Calculated properties

Calculations on Fe9 Mn1 Pd1 Pt1 (Pm) with PBEsol yield a density of electronic states g(E) within roughly 0.4 eV on either side of the Fermi level of 1.095 states/eV per atom, a spin polarisation near the Fermi level of -7.91 % and a largest local spin magnetic moment μ$_{spin}$ of 2.695 μ_B.

Calculations on InSb-IV (Cmcm) with LDA yield a density of electronic states g(E) within roughly 0.4 eV on either side of the Fermi level of 0.387 states/eV per atom, a G$_{H}$ of 14.25 GPa, a polycrystalline Young's modulus (Hill) of 37.65 GPa, a Hill-averaged Poisson ratio of 0.321, a longitudinal sound velocity v$_{l}$ (polycrystalline) of 2.712 km s⁻¹ and a S-wave velocity of the polycrystalline material of 1.391 km s⁻¹. In experiments on InSb (F-43m), the shear modulus is 22.1 GPa (isotropic average of measured elastic constants), the Poisson's ratio is 0.298 (isotropic average of measured elastic constants), the longitudinal speed of sound is 3.4 km/s and the transverse speed of sound is 1.91 km/s (293 K). In experiments on InSb (zincblende, F-43m), the Young's modulus is 61.9 GPa (isotropic polycrystal average).

With PBE, we obtain for Ba2 Cu3 O7 Sc1 (Pmmm) (remark: doubtful) a density of electronic states g(E) within roughly 0.4 eV on either side of the Fermi level of 0.273 states/eV per atom.

With AM05, we obtain for AgCu11Al4 (P-4m2) (+1.5% biaxial strain in the (001) plane) a density of electronic states g(E) within roughly 0.4 eV on either side of the Fermi level of 0.316 states/eV per atom.

Calculations on Fe7Co4Mn3 (P4/mmm) with PBE yield a density of electronic states g(E) within roughly 0.4 eV on either side of the Fermi level of 0.994 states/eV per atom, a spin polarisation near the Fermi level of 7.37 % and a largest local spin magnetic moment μ$_{spin}$ of 2.811 μ_B.

With r²SCAN+D3(BJ), we obtain for S1 Se7 Ti4 (P3m1) a density of electronic states g(E) within roughly 0.4 eV on either side of the Fermi level of 0.436 states/eV per atom.

With PBEsol, we obtain for O8 Ru1 Ti1 W2 (P2/m) (ε$_{biax}$ = +3% in the (001) plane) a density of electronic states g(E) within roughly 0.4 eV on either side of the Fermi level of 0.471 states/eV per atom, an energy relative to the unstrained structure of 14.21 meV/atom and an average in-plane stress (tensile positive) of 7.155 GPa.

Calculations on Cu1 In1 O1 (C2/c) (at 2.5 GPa) with LDA (remark: doubtful: the average over energy may be far from the value at the Fermi level itself, and can even change the other way) yield a density of electronic states g(E) within roughly 0.4 eV on either side of the Fermi level of 0.211 states/eV per atom.

With LDA, we obtain for C1 N2 V1 W2 (P3m1) (at 2 GPa) a density of electronic states g(E) within roughly 0.4 eV on either side of the Fermi level of 0.546 states/eV per atom.

Calculations on Ag6 Se5 Te1 (P3m1) (+1.5% [0001] uniaxial strain) with LDA yield a density of electronic states g(E) within roughly 0.4 eV on either side of the Fermi level of 0.338 states/eV per atom.

With r2SCAN, we obtain for MoCr3O8 (Cmmm) (at 3 GPa) a density of electronic states g(E) within roughly 0.4 eV on either side of the Fermi level of 0.250 states/eV per atom, a spin polarisation near the Fermi level of 92.58 % and a largest local spin magnetic moment μ$_{spin}$ of 2.617 μ_B.

With PBE, we obtain for N6 Ta1 W4 Zr1 (P3m1) (ε$_{biax}$ = +0.5% in the (0001) plane) a density of electronic states g(E) within roughly 0.4 eV on either side of the Fermi level of 0.429 states/eV per atom.

With PBEsol, we obtain for Mo1 N2 Ru1 (Cmc2$_{1}$) (+2% biaxial (001) strain at constant perpendicular cell length) a density of electronic states g(E) within roughly 0.4 eV on either side of the Fermi level of 0.644 states/eV per atom.

With LDA, we obtain for Hf2 Nb1 O8 Zr1 (Pmm2) (remark: doubtful) a density of electronic states g(E) within roughly 0.4 eV on either side of the Fermi level of 0.307 states/eV per atom.

With PBE, we obtain for CaNi4O8 (R-3m) (-3.6% biaxial strain in the (0001) plane) (remark: doubtful) a density of electronic states g(E) within roughly 0.4 eV on either side of the Fermi level of 0.524 states/eV per atom and a spin polarisation near the Fermi level of 49.08 %.

Calculations on O4 Ta1 Ti1 (P$\bar{4}$2$_{1}$m) (ε$_{biax}$ = -1.5% in the (001) plane) with PBEsol yield a density of electronic states g(E) within roughly 0.4 eV on either side of the Fermi level of 0.525 states/eV per atom, a spin polarisation near the Fermi level of 44.68 %, a largest local spin magnetic moment μ$_{spin}$ of 0.536 μ_B, an energy relative to the unstrained structure of 6.131 meV/atom and an average in-plane stress (tensile positive) of -5.664 GPa.

With r2SCAN, we obtain for N2 Nb1 Ta1 (P$\bar{6}$m2) (ordered, space group P$\bar{6}$m2, 25% unlike pairs) a density of electronic states g(E) within roughly 0.4 eV on either side of the Fermi level of 0.165 states/eV per atom.

Calculations on a 2D form of Ni1 O1 with PBE yield a density of electronic states g(E) within roughly 0.4 eV on either side of the Fermi level of 0.892 states/eV per atom, a spin polarisation near the Fermi level of -34.77 % and a largest local spin magnetic moment μ$_{spin}$ of 0.710 μ_B.

Calculations on Re4 S4 Se1 Te3 (Pm) with PBE+D3(BJ) yield a density of electronic states g(E) within roughly 0.4 eV on either side of the Fermi level of 0.311 states/eV per atom.

Calculations on Li2La2Ti3Se10 (I4/mmm) (at 4 GPa) with PBE yield a density of electronic states g(E) within roughly 0.4 eV on either side of the Fermi level of 0.191 states/eV per atom.

With r2SCAN, we obtain for Co (Fm-3m) (spins alternating (111) planes) a density of electronic states g(E) within roughly 0.4 eV on either side of the Fermi level of 0.895 states/eV per atom, a largest local spin magnetic moment μ$_{spin}$ of 1.880 μ_B and a total energy with respect to the ferromagnetically initialised solution of 266.8 meV per Co atom. In the lab, Co (cubic close-packed (fcc), nanocrystalline, Fm-3m) shows an ordered moment of 1.8 μB (film, 21.6 nm, for Co, 300 K, SQUID magnetometry).

With PBEsol, we obtain for Ti2NbN3 (C2/m) (-1% biaxial strain in the (001) plane) a density of electronic states g(E) within roughly 0.4 eV on either side of the Fermi level of 0.431 states/eV per atom, an energy relative to the unstrained structure of 3.239 meV/atom and an average in-plane stress (tensile positive) of -5.252 GPa.

Calculations on Ge2 Nb1 O8 Zr1 (P$\bar{4}$m2) (at 6 GPa) with PBEsol (remark: doubtful) yield a density of electronic states g(E) within roughly 0.4 eV on either side of the Fermi level of 0.177 states/eV per atom.

With vdW-DF-cx, we obtain for C5 Pb9 Si2 (Pm) a density of electronic states g(E) within roughly 0.4 eV on either side of the Fermi level of 0.400 states/eV per atom.